First-principles data

formula  space group  system  theory  formation energy [eV/atom]  expt.
triclinic Ti2Ta4Nb5  P-1  -  DFT (r2SCAN)  0.02  -
tetradymite-type Sb2Te2Se  -  -  rev-vdW-DF2  -0.15  -
orthorhombic K2SiAs2  Ibam  -  DFT (r2SCAN)  -0.59  -
cubic Gd3GaO  Pm-3m  -  DFT (r2SCAN)  -1.48  -
orthorhombic CsLuHgTe3  Cmcm  -  r2SCAN+rVV10  -1.12  -
tetragonal CuGaSe2  P-4m2  -  hybrid DFT (HSE06)  -0.62  CuGaSe2 (I-42d): formation enthalpy = -316.6 kJ/mol
orthorhombic BaPdGe2  Cmcm  -  DFT (r2SCAN)  -0.65  -
IrV3O9  C2/c  -  r2SCAN+U  -2.03  -
monoclinic SrAu11In  C2/m  -  DFT (r2SCAN)  -0.25  -
orthorhombic HfZrP  Pnnm  -  DFT (r2SCAN)  -1.17  -
rock-salt InSe  Fm-3m  -  DFT (r2SCAN)  -0.55  InSe (phase not stated): formation enthalpy = -28 kcal/mol (298 K)
spiroffite-type Co2Te3O8  -  -  r2SCAN+U  -1.26  formation enthalpy = -1514 kJ/mol (powder, 298.15 K, acid-solution calorimetry in 5 N HCl)
Cu2CdSnSeS3  Cm  -  DFT (r2SCAN)  -0.51  -
tetragonal Mg2Ir5BeB2  P4/mbm  -  DFT (r2SCAN)  -0.56  -
Hf2Ga2Al  Fdd2  -  DFT (r2SCAN)  -0.57  -
rhombohedral NaCu4Sb2  R-3m  -  DFT (r2SCAN)  -0.13  -
MgInAlTe4  I-4  -  r2SCAN+rVV10  -0.65  -
orthorhombic ZrGeSi  Cmcm  non-spin-polarized  DFT (r2SCAN)  -0.63  -
orthorhombic Bi2Sn2S5  Pnma  -  r2SCAN+rVV10  -0.45  -
BeGeP2  I-42d  no spin  DFT (r2SCAN)  -0.34  -
tetragonal ordered CdGe0.5Si0.5P2  I-4  -  r2SCAN+rVV10  -0.22  -
monoclinic BiScO4  P2/c  -  r2SCAN+rVV10  -2.21  -
monoclinic Ti3Pt7  C2/m  -  DFT (r2SCAN)  -0.94  -
La27MgIr17  P1  -  DFT (r2SCAN)  -0.69  -